## orthorhombic Cs3BrCl2 (space group No. 63)
GGA-PBEsol results
V/N: 42.7 Å³/atom

## tetragonal Bi2O2Se (space group No. 139), pressure: 5 GPa
GGA-PBEsol results
V/N: 17.3 Å³/atom
observed: Bi2O2Se (I4/mmm) at ambient pressure: volume 18.49 Å³/atom (diffraction)

## monoclinic Sc2SnSe2S2 (space group No. 8)
PET-OMat-S (machine-learned potential) results
V/N: 25.3 Å³/atom

## Li2InAlSeS3 (space group P1), -0.8% biaxial strain in the (001) plane
PET-MAD-S 1.6 (machine-learned potential) results
V/N: 22.0 Å³/atom

## tetragonal YHfRuAg (space group No. 99)
PET-MAD-S 1.6 (machine-learned potential) results
V/N: 20.1 Å³/atom

## Ti4PtCu (space group P4/mmm)
HSE results
V/N: 15.6 Å³/atom

## trigonal SrZnS2O8 (space group No. 164)
r²SCAN results
V/N: 13.2 Å³/atom

## Ti4Ta4CrMo (space group P-1), -3.6% biaxial strain in the (001) plane
GGA-PBEsol results
V/N: 15.6 Å³/atom

## tetragonal MgNbPt2 (space group No. 123)
GGA-PBEsol results
V/N: 15.6 Å³/atom

## monoclinic CaTa2O6 (space group No. 12)
r2SCAN+rVV10 results
V/N: 13.6 Å³/atom
observed: CaTa2O6 (Pnma): volume 12.41 Å³/atom (diffraction)

## CaO (space group P63/mmc)
GGA-PBEsol results
V/N: 13.6 Å³/atom
observed: CaO (Fm-3m): volume 13.92 Å³/atom (298 K, diffraction)

## cubic ordered Mg0.25Cd0.75O (space group No. 215), +1.5% strain applied along the [110] axis
MACE-MPA-0+D3(BJ) (machine-learned potential) results
V/N: 15.3 Å³/atom

## cotunnite-type PbBr2, pressure: 6 GPa
r²SCAN results
V/N: 26.8 Å³/atom
observed: PbBr2 (Pnma) at ambient pressure: volume 30.34 Å³/atom (diffraction)

## orthorhombic CaH2
r²SCAN results
V/N: 11.8 Å³/atom
observed: volume 12.23 Å³/atom (293 K, diffraction)

## TiMoCN (space group P-3m1)
r²SCAN results
V/N: 10.1 Å³/atom

## tetragonal Mg2Sc2Cu (space group No. 139)
SCAN+rVV10 results
V/N: 20.4 Å³/atom

## orthorhombic Ga5AlP6 (space group No. 21)
r²SCAN results
V/N: 20.3 Å³/atom

## rhombohedral Co3IrGeSi3 (space group No. 146)
r²SCAN results
V/N: 11.6 Å³/atom

## tetragonal YLu5Ru4In2 (space group No. 139)
r²SCAN results
V/N: 20.7 Å³/atom

## orthorhombic AlTaO4 (space group No. 65)
GGA-PBEsol results
V/N: 10.3 Å³/atom
observed: AlTaO4 (C2/m): volume 11.73 Å³/atom (diffraction)

## tetragonal Nb5Fe (space group No. 123), -0.8% equibiaxial strain in (001)
MACE-MPA-0 (machine-learned potential) results
V/N: 16.8 Å³/atom

## Ca2HgNSb (space group P4/mmm)
PET-MAD-S 1.6 (machine-learned potential) results
V/N: 21.8 Å³/atom

## orthorhombic MoNi (space group No. 51)
vdW-DF3-opt1 results
V/N: 12.7 Å³/atom

## trigonal BaBeAsH (space group No. 156)
PBEsol+D3(BJ) results
V/N: 17.2 Å³/atom